Computed values

Formula	Symmetry	System	Functional	Remark	Top optical phonon [cm-1]	measured
NiAu	P4/nmm	at 6 GPa	DFT-r2SCAN	without LO-TO splitting	257	-
trigonal TlGeP	P3m1, no. 156	-	DFT (LDA)	without LO-TO splitting	353	-
monoclinic Pd2Mg3Ca2	C2/m, no. 12	-	DFT-PBEsol	without LO-TO splitting	274	-
trigonal Y2CN2O2	P-3m1, no. 164	-1.5% biaxial strain in the (0001) plane	DFT-PBEsol	without LO-TO splitting	2146	-
In2PSb	R3m	-	PET-OMAD-S+D3(BJ) (machine-learned potential)	without LO-TO splitting	317	-
pyrite-type SiO2	Pa-3	at 3 GPa	DFT-r2SCAN	without LO-TO splitting	840	SiO2 (P42/mnm) at ambient pressure: highest zone-centre phonon 966.2 cm⁻¹ (Raman)
orthorhombic MoW2V2Ta	Amm2, no. 38	-	DFT-PBEsol	without LO-TO splitting	304	-
tetragonal AuNbTiHf	P4mm, no. 99	-	DFT-r2SCAN	without LO-TO splitting	241	-
In3AlNP3	Cm	+3.6% shear strain between [001] and [010]	GFN1-xTB (tight binding)	without LO-TO splitting	394	-
tetragonal CuSrSF	P4/nmm, no. 129	-	DFT-PBEsol	without LO-TO splitting	327	-
tetragonal Ga2InYN4	I-4, no. 82	-3.6% biaxial strain in the (001) plane	DFT-PBEsol	without LO-TO splitting	644	-
CuAuSn	I4/mmm	+0.5% biaxial strain in the (001) plane	DFT-r2SCAN	without LO-TO splitting	173	-